Task: estimate the HSE06 result for Pd2PtGe [Fmmm].
Answer: computed band gap 0.00 eV

Q: What does HSE06 give for NH4AuBr3 [Pmc21]?
A: The computed band gap is 0.00 eV.

Task: estimate the HSE06 result for AcYTl2S4 [P2/m].
Answer: computed band gap 2.24 eV

Q: What does HSE06 give for C8H9F2N3O4 [P21]?
A: The computed band gap is 4.50 eV.

Q: What does HSE06 give for SnPd6Fe [P4/mmm]?
A: The computed band gap is 0.00 eV.

Task: estimate the HSE06 result for MnNbOF5·4H2O [P21].
Answer: computed band gap 3.57 eV

Task: estimate the r²SCAN result for Ac5Bi2O10Cl [C2/m].
Answer: computed band gap 3.21 eV

Experiment gives Mn2La2O3Se2 (I4/mmm) an optical gap of 1.56 eV (single crystal, dark exciton).
Q: What does HSE06 give for Mn2La2O3Se2 [I4/mmm]?
A: The computed band gap is 2.54 eV.

Q: What does HSE06 give for NbNa5O5 [C2/c]?
A: The computed band gap is 4.18 eV.

Q: What does HSE06 give for RbNaAsS3 [C2/m]?
A: The computed band gap is 2.51 eV.

Task: estimate the HSE06 result for In2CuAgTe2Se2 [C2].
Answer: computed band gap 0.78 eV

Task: estimate the HSE06 result for EuNaBO3 [C2/m].
Answer: computed band gap 2.30 eV

Q: What does HSE06 give for NpLa2Na3Se6 [C2/m]?
A: The computed band gap is 2.17 eV.

Task: estimate the r²SCAN result for Ag5SrBa12 [Immm].
Answer: computed band gap 0.00 eV

Q: What does HSE06 give for Mn5NaBr12 [C2/m]?
A: The computed band gap is 0.53 eV.

Task: estimate the HSE06 result for ZnZrNb2O8 [P2].
Answer: computed band gap 4.86 eV

Q: What does r²SCAN give for InLa2CaC [P4/mmm]?
A: The computed band gap is 0.00 eV.

Q: What does r²SCAN give for TlNbAs2O8 [P-3m1]?
A: The computed band gap is 3.01 eV.

Task: estimate the r²SCAN result for ordered ScHf0.75Zr0.25N2 [R-3m].
Answer: computed band gap 0.00 eV

Q: What does HSE06 give for CaSr2SbO6 [P21/c]?
A: The computed band gap is 0.41 eV.

Q: What does r²SCAN give for LaYAg [Cmcm]?
A: The computed band gap is 0.00 eV.

Task: estimate the r²SCAN+rVV10 result for Sn2GaRbF8 [P-1].
Answer: computed band gap 3.64 eV

When V2O5 (orthorhombic layered (Pmmn)) is measured, the optical gap is 2.3 eV (single crystal, 300 K, transmission EELS).
Task: estimate the r²SCAN+rVV10 result for divanadium pentoxide (V2O5) [P1].
Answer: computed band gap 2.66 eV

Task: estimate the HSE06 result for InSeS [P21/c].
Answer: computed band gap 2.12 eV